Ag2 Mg1 Sr1 (Pna21, No. 33)
functional: DFT-r2SCAN
volume: 24.8 Å³/atom

Cu1 Li1 Sr1 (Pnma, No. 62)
functional: DFT-r2SCAN
volume: 25.0 Å³/atom

Ba1 In3 Pd2 (P6/mmm, No. 191)
functional: DFT-r2SCAN
volume: 24.0 Å³/atom

Ge1 Tc2 (Pnma, No. 62)
functional: DFT-r2SCAN
volume: 14.3 Å³/atom

Cl3 O6 Sm3 W1 (P63/m, No. 176)
functional: PBE0
volume: 14.9 Å³/atom

Ruddlesden-Popper Ba2ZrS4
functional: DFT-r2SCAN
volume: 28.2 Å³/atom

Gd3ScO6 (Cmc21)
functional: DFT-r2SCAN
volume: 14.1 Å³/atom

Rb2Au3Sb4 (Fmmm)
functional: DFT-r2SCAN
volume: 33.0 Å³/atom

O1 S1 Zn2 (I-42d, No. 122)
functional: DFT-HSE06
volume: 15.4 Å³/atom

Cu2 Mg1 S3 Se1 Si1 (Pmn21, No. 31)
functional: r2SCAN+rVV10
volume: 19.2 Å³/atom

Cu1 Hg2 In1 S4 (I-4, No. 82)
functional: DFT-HSE06
volume: 23.6 Å³/atom

S2 Tb1 (P21/c, No. 14)
functional: r2SCAN+rVV10
volume: 20.0 Å³/atom

baddeleyite (ZrO2)
functional: PBE0
volume: 11.7 Å³/atom
experiment: volume 11.73 Å³/atom (298 K, diffraction)

La2 Mg1 Mn1 O6 (P21/c, No. 14)
functional: r2SCAN+U
volume: 11.7 Å³/atom

C1 Ge1 Ti1 V1 (P63mc, No. 186)
functional: DFT-r2SCAN
volume: 12.5 Å³/atom

tiemannite (HgSe)
functional: r2SCAN+rVV10
volume: 29.0 Å³/atom
experiment: volume 27.98 Å³/atom (diffraction)